Calculated properties

| formula | symmetry | functional | result | measured |
|---|---|---|---|---|
| V5Nb | No. 65 | PET-OMAD-S (machine-learned potential) | softest optical mode frequency at q = 0 (negative if unstable) 123.8 1/cm | - |
| Pd2PtFe5 | Cmmm | PET-OMat-S (machine-learned potential) | softest optical mode frequency at q = 0 (negative if unstable) 49.20 1/cm | - |
| Zn3HgSe3Te | No. 44 | Stillinger-Weber (force field) | softest optical mode frequency at q = 0 (negative if unstable) 54.93 1/cm | - |
| AuRh7 | No. 225 | HSE12s | softest optical mode frequency at q = 0 (negative if unstable) 107.3 1/cm | - |
| GaNiPtIr | No. 129 | PBEsol | softest optical mode frequency at q = 0 (negative if unstable) 76.40 1/cm | - |
| InAuGeSe4 | No. 82 | WC | softest optical mode frequency at q = 0 (negative if unstable) 30.62 1/cm | - |
| Ruddlesden-Popper distrontium titanate | - | PBEsol | softest optical mode frequency at q = 0 (negative if unstable) 114.1 1/cm; average electronic part of the relative permittivity 5.053; directionally averaged long-wavelength refractive index 2.248; extraordinary minus ordinary refractive index -0.069 | electronic permittivity = 4.5 (powder, infrared reflectivity fit) |
| Co2Cr4CAs | No. 164 | r²SCAN | softest optical mode frequency at q = 0 (negative if unstable) 64.23 1/cm | - |